Calculated properties

* Tl2Ba2Mg11Sb2F34 (space group P-1), temperature: 300: DFT (PBEsol) lattice thermal conductivity along the most conductive direction at 300 K from the Boltzmann transport equation with PBEsol 1.26 W/(m K), average lattice thermal conductivity of the isotopically pure crystal at 300 K (BTE, PBEsol) 1.14 W/(m K), four-phonon scattering fraction for heat-carrying phonons at 300 K (BTE, PBEsol) 12.4 %, MFP above which phonons contribute half of κL at 300 K from the Boltzmann transport equation with PBEsol 7.3 nm, PBEsol lattice thermal conductivity κa at T = 300 K from the Peierls–Boltzmann equation 1.17 W/(m K), b-axis lattice thermal conductivity κ_lat at 300 K (PBEsol, phonon BTE) 1.15 W/(m K)
* Au3InO6 (space group C2/m), temperature: 300: DFT (PBEsol) lattice thermal conductivity along the most conductive direction at 300 K from the Boltzmann transport equation with PBEsol 9.33 W/(m K), average lattice thermal conductivity of the isotopically pure crystal at 300 K (BTE, PBEsol) 6.83 W/(m K), four-phonon scattering fraction for heat-carrying phonons at 300 K (BTE, PBEsol) 13.4 %, MFP above which phonons contribute half of κL at 300 K from the Boltzmann transport equation with PBEsol 35.1 nm, PBEsol lattice thermal conductivity κa at T = 300 K from the Peierls–Boltzmann equation 6.90 W/(m K), b-axis lattice thermal conductivity κ_lat at 300 K (PBEsol, phonon BTE) 9.28 W/(m K)
* HgCd3Se4 (space group P-43m), temperature: 300: DFT (PBEsol) (remark: without scattering by electrons) lattice thermal conductivity along the most conductive direction at 300 K from the Boltzmann transport equation with PBEsol 2.05 W/(m K), average lattice thermal conductivity of the isotopically pure crystal at 300 K (BTE, PBEsol) 2.06 W/(m K), PBEsol lattice thermal conductivity κa at T = 300 K from the Peierls–Boltzmann equation 2.05 W/(m K), b-axis lattice thermal conductivity κ_lat at 300 K (PBEsol, phonon BTE) 2.05 W/(m K), lattice thermal conductivity κl parallel to c at T = 300 K from Boltzmann transport calculations with the PBEsol functional 2.05 W/(m K)
* Tl2Ta2Si3O12 (space group P213), temperature: 300: DFT (PBEsol) lattice thermal conductivity along the most conductive direction at 300 K from the Boltzmann transport equation with PBEsol 0.72 W/(m K), average lattice thermal conductivity of the isotopically pure crystal at 300 K (BTE, PBEsol) 0.73 W/(m K), four-phonon scattering fraction for heat-carrying phonons at 300 K (BTE, PBEsol) 18.4 %, MFP above which phonons contribute half of κL at 300 K from the Boltzmann transport equation with PBEsol 0.6 nm, PBEsol lattice thermal conductivity κa at T = 300 K from the Peierls–Boltzmann equation 0.72 W/(m K), b-axis lattice thermal conductivity κ_lat at 300 K (PBEsol, phonon BTE) 0.72 W/(m K)
* beta-Si3N4, temperature: 300, grain: 20: DFT (PBEsol) lattice thermal conductivity along the most conductive direction at 300 K from the Boltzmann transport equation with PBEsol 253.24 W/(m K), average lattice thermal conductivity of the isotopically pure crystal at 300 K (BTE, PBEsol) 159.58 W/(m K), four-phonon scattering fraction for heat-carrying phonons at 300 K (BTE, PBEsol) 2.3 %, MFP above which phonons contribute half of κL at 300 K from the Boltzmann transport equation with PBEsol 194.8 nm, PBEsol lattice thermal conductivity κa at T = 300 K from the Peierls–Boltzmann equation 102.97 W/(m K), b-axis lattice thermal conductivity κ_lat at 300 K (PBEsol, phonon BTE) 102.97 W/(m K); vs experiment: thermal conductivity = 69 W/(m K) (in the basal plane, 300 K)
* cubic BAs (space group F-43m), temperature: 300: DFT (PBEsol) lattice thermal conductivity along the most conductive direction at 300 K from the Boltzmann transport equation with PBEsol 1245.94 W/(m K), average lattice thermal conductivity of the isotopically pure crystal at 300 K (BTE, PBEsol) 1431.88 W/(m K), four-phonon scattering fraction for heat-carrying phonons at 300 K (BTE, PBEsol) 25.2 %, MFP above which phonons contribute half of κL at 300 K from the Boltzmann transport equation with PBEsol 1133.2 nm, PBEsol lattice thermal conductivity κa at T = 300 K from the Peierls–Boltzmann equation 1245.94 W/(m K), b-axis lattice thermal conductivity κ_lat at 300 K (PBEsol, phonon BTE) 1245.94 W/(m K); vs experiment: thermal conductivity = 1300 W/(m K) (zincblende, single crystal, 298 K)
* niningerite (MgS), temperature: 300, grain: 20: DFT (PBEsol) lattice thermal conductivity along the most conductive direction at 300 K from the Boltzmann transport equation with PBEsol 17.61 W/(m K), average lattice thermal conductivity of the isotopically pure crystal at 300 K (BTE, PBEsol) 18.47 W/(m K), four-phonon scattering fraction for heat-carrying phonons at 300 K (BTE, PBEsol) 20.2 %, MFP above which phonons contribute half of κL at 300 K from the Boltzmann transport equation with PBEsol 18.6 nm, PBEsol lattice thermal conductivity κa at T = 300 K from the Peierls–Boltzmann equation 17.61 W/(m K), b-axis lattice thermal conductivity κ_lat at 300 K (PBEsol, phonon BTE) 17.61 W/(m K)
* γ-In2Se3, temperature: 300: DFT (PBEsol) lattice thermal conductivity along the most conductive direction at 300 K from the Boltzmann transport equation with PBEsol 1.05 W/(m K), average lattice thermal conductivity of the isotopically pure crystal at 300 K (BTE, PBEsol) 1.06 W/(m K), four-phonon scattering fraction for heat-carrying phonons at 300 K (BTE, PBEsol) 10.0 %, MFP above which phonons contribute half of κL at 300 K from the Boltzmann transport equation with PBEsol 51.4 nm, PBEsol lattice thermal conductivity κa at T = 300 K from the Peierls–Boltzmann equation 1.05 W/(m K), b-axis lattice thermal conductivity κ_lat at 300 K (PBEsol, phonon BTE) 1.05 W/(m K); vs experiment: In2Se3 (β, R-3m): thermal conductivity = 4 W/(m K) (in the basal plane, 5 nm thick layer, micro-Raman with FEA)
* BeGeP2 (space group I-42d), temperature: 300: DFT (PBEsol) lattice thermal conductivity along the most conductive direction at 300 K from the Boltzmann transport equation with PBEsol 58.09 W/(m K), average lattice thermal conductivity of the isotopically pure crystal at 300 K (BTE, PBEsol) 67.91 W/(m K), four-phonon scattering fraction for heat-carrying phonons at 300 K (BTE, PBEsol) 6.0 %, MFP above which phonons contribute half of κL at 300 K from the Boltzmann transport equation with PBEsol 471.5 nm, PBEsol lattice thermal conductivity κa at T = 300 K from the Peierls–Boltzmann equation 57.15 W/(m K), b-axis lattice thermal conductivity κ_lat at 300 K (PBEsol, phonon BTE) 57.15 W/(m K)
* SrPb4Se5 (space group I4/m), temperature: 300: DFT (PBEsol) lattice thermal conductivity along the most conductive direction at 300 K from the Boltzmann transport equation with PBEsol 1.76 W/(m K), average lattice thermal conductivity of the isotopically pure crystal at 300 K (BTE, PBEsol) 1.50 W/(m K), four-phonon scattering fraction for heat-carrying phonons at 300 K (BTE, PBEsol) 11.0 %, MFP above which phonons contribute half of κL at 300 K from the Boltzmann transport equation with PBEsol 21.2 nm, PBEsol lattice thermal conductivity κa at T = 300 K from the Peierls–Boltzmann equation 1.37 W/(m K), b-axis lattice thermal conductivity κ_lat at 300 K (PBEsol, phonon BTE) 1.37 W/(m K)
* Rb2GaAlSn4 (space group Cc), temperature: 300: DFT (PBEsol) lattice thermal conductivity along the most conductive direction at 300 K from the Boltzmann transport equation with PBEsol 0.58 W/(m K), average lattice thermal conductivity of the isotopically pure crystal at 300 K (BTE, PBEsol) 0.50 W/(m K), four-phonon scattering fraction for heat-carrying phonons at 300 K (BTE, PBEsol) 17.5 %, MFP above which phonons contribute half of κL at 300 K from the Boltzmann transport equation with PBEsol 9.9 nm, PBEsol lattice thermal conductivity κa at T = 300 K from the Peierls–Boltzmann equation 0.58 W/(m K), b-axis lattice thermal conductivity κ_lat at 300 K (PBEsol, phonon BTE) 0.58 W/(m K)
* Mg3N2 (space group R-3c), temperature: 300: DFT (PBEsol) lattice thermal conductivity along the most conductive direction at 300 K from the Boltzmann transport equation with PBEsol 15.54 W/(m K), average lattice thermal conductivity of the isotopically pure crystal at 300 K (BTE, PBEsol) 15.13 W/(m K), four-phonon scattering fraction for heat-carrying phonons at 300 K (BTE, PBEsol) 3.2 %, MFP above which phonons contribute half of κL at 300 K from the Boltzmann transport equation with PBEsol 35.9 nm, PBEsol lattice thermal conductivity κa at T = 300 K from the Peierls–Boltzmann equation 13.97 W/(m K), b-axis lattice thermal conductivity κ_lat at 300 K (PBEsol, phonon BTE) 13.97 W/(m K)
* CdSbP (space group P4122), temperature: 300: DFT (PBEsol) lattice thermal conductivity along the most conductive direction at 300 K from the Boltzmann transport equation with PBEsol 2.72 W/(m K), average lattice thermal conductivity of the isotopically pure crystal at 300 K (BTE, PBEsol) 1.70 W/(m K), four-phonon scattering fraction for heat-carrying phonons at 300 K (BTE, PBEsol) 15.9 %, MFP above which phonons contribute half of κL at 300 K from the Boltzmann transport equation with PBEsol 55.1 nm, PBEsol lattice thermal conductivity κa at T = 300 K from the Peierls–Boltzmann equation 1.18 W/(m K), b-axis lattice thermal conductivity κ_lat at 300 K (PBEsol, phonon BTE) 1.18 W/(m K)